Janus SnSSe (space group No. 156), 2D slab, 4L by LDA (remark: doubtful) -> ionization energy 6.77 eV
half-Heusler HfNiSn (space group F-43m) by r2SCAN -> mean atomic volume 18.6 Å³ per atom; vs experimental value: volume = 18.77 Å³/atom (diffraction)
Ga2PAs (space group No. 156), (11-20) surface plane, 5.9 Å thick by PBE -> electron affinity 4.48 eV
beta-strontium disilicide, (110) surface plane, 6.2 Å thick by PBE+D3 (remark: doubtful: it includes the strain energy of another functional's geometry) -> surface energy γ 0.85 J/m^2
theta-aluminium oxide, (110) surface plane, 5.7 Å thick by HSE06@PBE -> computed energy gap 5.65 eV; vs experimental value: bulk Al2O3 (θ, C2/m): band gap = 7.4 eV
SrLaGe4 (space group No. 191) by revPBE (remark: doubtful: it includes the strain energy of another functional's geometry) -> formation energy from the elements -0.48 eV per atom
Ti2CoAl3 (space group No. 99) by PBE -> computed energy gap 0.00 eV
LiAsSe2 (space group No. 12), (110) surface plane, 16.2 Å thick by PBE+D4 (remark: doubtful: it includes the strain energy of another functional's geometry) -> surface energy γ 0.28 J/m^2
PtNiSi2 (space group No. 31), (100) surface plane, 7.0 Å thick by RPBE -> electron work function 4.73 eV
La2MgZn (space group No. 123) by PET-MAD-S 1.6 (machine-learned potential) -> K_0 35 GPa
Mn6FeCu (space group No. 200) by r2SCAN (remark: doubtful) -> density of electronic states g(E) within roughly 0.4 eV on either side of the Fermi level 1.397 states/eV per atom
WMoSeTe3 (space group P3m1), Br substituting for Te (site 1 of 3), 1 in 12 by rev-vdW-DF2 -> computed gap between the highest occupied and lowest unoccupied levels 0.000 eV
Cu3Ti-type Cu3Sn, (100) surface plane, 6.4 Å thick by PBEsol+D3(BJ) -> density of electronic states g(E) within roughly 0.2 eV on either side of the Fermi level 0.363 states/eV per atom
In3GaAl2Sb6 (space group P-4m2) by PBE -> computed gap between the highest occupied and lowest unoccupied levels 0.000 eV
HfO2 (space group P42/nmc), (100) surface, 3.6 Å film by LDA -> ionization energy 6.49 eV
Sb2SeTe2 (space group No. 6), 2D slab, 1 ML by PBE+D3(BJ) -> ⟨d_NN⟩ 2.930 Å, separation of the outermost nuclei along the surface normal 7.341 Å, a 4.163 Å, lattice constant b 7.203 Å